Simulation summary

NbTaSe4 (C2/m, #12)
functional: r2SCAN+rVV10
cell volume per atom: 22.1 A^3/atom

InAg2YS4 (Imma, #74)
functional: DFT-r2SCAN
cell volume per atom: 20.8 A^3/atom

Gd3LaS6 (P2_1/m, #11)
functional: DFT-r2SCAN
cell volume per atom: 24.7 A^3/atom

V2Ni3Pd2 (C2/m)
functional: DFT-r2SCAN
cell volume per atom: 12.4 A^3/atom

CuEuTeO6 (P-31c, #163)
functional: DFT-r2SCAN
cell volume per atom: 12.6 A^3/atom

AgAl11O17 (Cmcm)
functional: DFT-r2SCAN
cell volume per atom: 10.6 A^3/atom

Ca2Pd5Zn5 (Pmmm)
functional: DFT-r2SCAN
cell volume per atom: 17.3 A^3/atom

SnY2K2S6 (C2/m, #12)
functional: r2SCAN+rVV10
cell volume per atom: 26.8 A^3/atom

GaIn4Pd (I4_1/amd, #141)
functional: DFT-r2SCAN
cell volume per atom: 23.1 A^3/atom

Ho2LiRbO4 (Cmcm, #63)
functional: DFT-r2SCAN
cell volume per atom: 14.3 A^3/atom

IrAg2F8 (C2/m, #12)
functional: r2SCAN+rVV10
cell volume per atom: 14.0 A^3/atom

TcHgCs2Cl6 (R-3m, #166)
functional: r2SCAN+rVV10
cell volume per atom: 36.1 A^3/atom

Mg3Ba4H14 (P-62m, #189)
functional: DFT-r2SCAN
cell volume per atom: 15.0 A^3/atom

KCuRhBr6 (C2)
functional: r2SCAN+U+rVV10
cell volume per atom: 29.4 A^3/atom

MnNaCsBr4 (P2_1/m, #11)
functional: r2SCAN+U+rVV10
cell volume per atom: 33.7 A^3/atom

Mn2Tl3NaCl8 (P-3m1, #164)
functional: r2SCAN+U+rVV10
cell volume per atom: 28.4 A^3/atom

CoY3La (C2/m, #12)
functional: DFT-r2SCAN
cell volume per atom: 29.7 A^3/atom

Zr4AcLa3O14 (R-3m, #166)
functional: DFT-r2SCAN
cell volume per atom: 14.6 A^3/atom

Pb2Ba6NF (Fm-3m, #225)
functional: r2SCAN+rVV10
cell volume per atom: 33.5 A^3/atom

ScLuCCl2 (P3m1, #156)
functional: r2SCAN+rVV10
cell volume per atom: 19.1 A^3/atom

Zn2Pt2CaBa (P-3m1, #164)
functional: DFT-r2SCAN
cell volume per atom: 23.1 A^3/atom

Ru3Mo (Imm2, #44)
functional: DFT-r2SCAN
cell volume per atom: 14.0 A^3/atom

ScTeBr (Pmmn, #59)
functional: r2SCAN+rVV10
cell volume per atom: 30.3 A^3/atom

antifluorite K2ReBr6 (Fm-3m)
functional: r2SCAN+rVV10
cell volume per atom: 30.4 A^3/atom
observed: volume = 31.65 Å³/atom (diffraction)